Crystal; Symmetry; System; observed; Method; Remark; Result
monoclinic Mg2 Nb1 O6 Y1; Cc, no. 9; -; -; PBE; doubtful; average electron effective mass 4.43 m₀
Sc2GeSnO7; Cm; -; -; r2SCAN; -; average volume per atom 13 Å³/atom
rhombohedral B1 Be2 F2 K1 O3; R-3c, no. 167; ε_[0001] = -1.2%, uniaxial; -; PBEsol; -; average transverse strain 0.071 %
cubic Mn; Fm-3m, no. 225; under 6 GPa; -; PBE; doubtful; "N(E) within ~0.2 eV of EF 1.446 states/eV per atom; mean carrier speed at the Fermi energy 4.074 10⁵ m/s"
gray selenium (Se); -; under 4.5 GPa; Se (P3121) at ambient pressure: volume = 26.10 Å³/atom (diffraction); PET-MAD-S 1.6+D3(BJ) (machine-learned potential); -; average volume per atom 23 Å³/atom
tetragonal Co3 Fe2 Ni3; P-4m2, no. 115; -; -; PBEsol; -; net magnetic moment μ 1.5 μ_B/atom
orthorhombic Ga1 N6 Sc4 Y1; Cmmm, no. 65; -; -; PET-MAD-S 1.6 (machine-learned potential); without LO-TO splitting; highest optical phonon frequency at Γ 608 cm⁻¹
tetragonal Li2 Se2 Tl1; I4/mmm, no. 139; -; -; PBEsol; -; average volume per atom 21 Å³/atom
ilmenite-type ZnTiO3; -; -; formation enthalpy = -309.1 kcal/mol (298 K); LAK; doubtful: it includes the strain energy of another functional's geometry; heat of formation -2.8 eV/atom
hexagonal Co1 Ge1 W1; P-62m, no. 189; opposite spins on successive (0001) layers; -; PBE; -; "N(E) within ~0.4 eV of EF 1.131 states/eV per atom; largest local spin magnetic moment μ_spin 0.000 μ_B; ΔE vs. the FM-initialized calculation 8.17 meV per Co atom"
orthorhombic Br1 I1 N2 Ti2; Pmm2, no. 25; -; -; PBE+D3(BJ); -; average volume per atom 19 Å³/atom
tetragonal Cl1 N1 Ni2; P-4m2, no. 115; -; -; PET-OMat-S (machine-learned potential); -; average volume per atom 13 Å³/atom
BaMg2P2; P-3m1; +2.25% biaxial strain in the (0001) plane; -; r2SCAN; -; calculated energy band gap 1.5 eV
Al4 S1 Se2 Te1; -; 2D sheet; -; r2SCAN; -; average electron effective mass 0.45 m₀
orthorhombic Co2 F5 O15 V8; Amm2, no. 38; -; -; PBE+U; -; largest local spin magnetic moment μ_spin 2.690 μ_B
Fe3AlH; Pm-3m; -; -; PBE; doubtful: it includes the strain energy of another functional's geometry; heat of formation -0.2 eV/atom
tetragonal Ca1 O2 Rh1 S1; P4/mmm, no. 123; -; -; MACE-MPA-0 (machine-learned potential); -; "Hill shear modulus 34.75 GPa; Hill Young's modulus EH 91.55 GPa; second-order elastic constant C11 226.9 GPa; second-order elastic constant C12 123.2 GPa; second-order elastic constant C13 39.67 GPa; second-order elastic constant C33 69.31 GPa"
Ti3PtSi4; P21/m; -; -; PBE; -; average volume per atom 15 Å³/atom
wurtzite InAs; -; under 0.5 GPa; InAs (F-43m) at ambient pressure: volume = 27.79 Å³/atom (diffraction); PBE; -; average volume per atom 29 Å³/atom
trigonal As1 Cl1 Cu1 P1; P3m1, no. 156; -; -; MACE-MPA-0+D3(BJ) (machine-learned potential); -; "second-order elastic constant C11 70.10 GPa; second-order elastic constant C12 30.02 GPa; second-order elastic constant C13 18.62 GPa; second-order elastic constant C33 46.09 GPa; second-order elastic constant C44 4.82 GPa"
orthorhombic As2 In5 P2 Sb1; Imm2, no. 44; -; -; LDA; -; average volume per atom 28 Å³/atom
cubic Ga4 Mn1; Im-3m, no. 229; ε_biax = +2.4% in the (001) plane, all other strains zero; -; PET-OMat-S (machine-learned potential); -; "strain energy 12.10 meV per atom; mean in-plane normal stress in the tension-positive convention 4.171 GPa"
tetragonal Se4 V1 Zr1; P4/mmm, no. 123; -; -; PW91; -; net magnetic moment μ 0.3 μ_B/atom
příbramite (CuSbSe2); Pnma; -; -; GLLB-SC; -; average electron effective mass 0.47 m₀